DFT (r2SCAN) run on KBeB3N4 (Pmc2_1) finished: calculated E_gap = 2.64 eV
DFT (r2SCAN) run on La2Hf3O9 (Pmma) finished: calculated E_gap = 4.57 eV
DFT (r2SCAN) run on ScRhH3 (Pnma) finished: calculated E_gap = 0.00 eV
hybrid DFT (HSE06) run on RbLiTlAsO4 (Cmc21) finished: calculated E_gap = 4.71 eV
DD-r2SCANH with spin-orbit coupling run on Cu2ZnB2Se5 (C2) finished: calculated E_gap = 2.50 eV
hybrid DFT (HSE06) run on LaCd3N3 (P6_3/m) finished: calculated E_gap = 0.52 eV
r2SCAN+rVV10 run on SnBr2 (Pnma) finished: calculated E_gap = 2.71 eV; vs lab value: band gap = 3.4 eV (powder, 300 K, diffuse reflectance)
DFT (r2SCAN) run on LiCaCl3 (R3c) finished: calculated E_gap = 6.58 eV
hybrid DFT (HSE06) run on KSrTiNbO6 (F-43m) finished: calculated E_gap = 3.10 eV
DFT (r2SCAN) run on Ba2TlBi (Cmcm), no spin finished: calculated E_gap = 0.00 eV
hybrid DFT (HSE06) run on Cs5(N3)Cl4 (P4/mmm) finished: calculated E_gap = 5.33 eV
hybrid DFT (HSE06) run on KHF2 (Pnnm) finished: calculated E_gap = 8.97 eV
hybrid DFT (HSE06) run on LiIO3 (P63) finished: calculated E_gap = 5.26 eV; vs lab value: band gap = 4.37 eV (room-temperature experimental gap)
an optimally tuned hybrid with spin-orbit coupling run on MgZnSi2O6 (Pbcn) finished: calculated E_gap = 7.65 eV
hybrid DFT (HSE06) run on Sr2GeS4 (P2_1) finished: calculated E_gap = 3.60 eV
r2SCAN+rVV10 run on BaIn2Br4 (P2_1/m) finished: calculated E_gap = 1.63 eV
DD-r2SCANH with spin-orbit coupling run on CsGeF3 (R3m) finished: calculated E_gap = 7.10 eV
DFT (r2SCAN) run on PaGeSb (P4/nmm) finished: calculated E_gap = 0.00 eV
hybrid DFT (HSE06) run on LiAlSiO4 (P6422) finished: calculated E_gap = 6.65 eV
hybrid DFT (HSE06) run on rocksalt SrTe (Fm-3m) finished: calculated E_gap = 2.44 eV; vs lab value: smallest direct gap = 3.6 eV (optical spectroscopy)
hybrid DFT (HSE06) run on K2Ge(OH)6 (R-3) finished: calculated E_gap = 6.27 eV
hybrid DFT (HSE06) run on ordered BiBr1.5Cl1.5 (P3) finished: calculated E_gap = 4.08 eV
DD-r2SCANH with spin-orbit coupling run on Ac3AlO6 (Cmc2_1) finished: calculated E_gap = 6.25 eV
DD-r2SCANH with spin-orbit coupling run on Ba2CaNbO5(OH) (Cm) finished: calculated E_gap = 6.19 eV